Calculated properties

Formula; Space group; Method; Bulk modulus [GPa]; expt.
lithium carbonate; P63/mcm; r2SCAN; 83; Li2CO3 (C2/c): bulk modulus 31.5 GPa (powder, high-pressure neutron diffraction)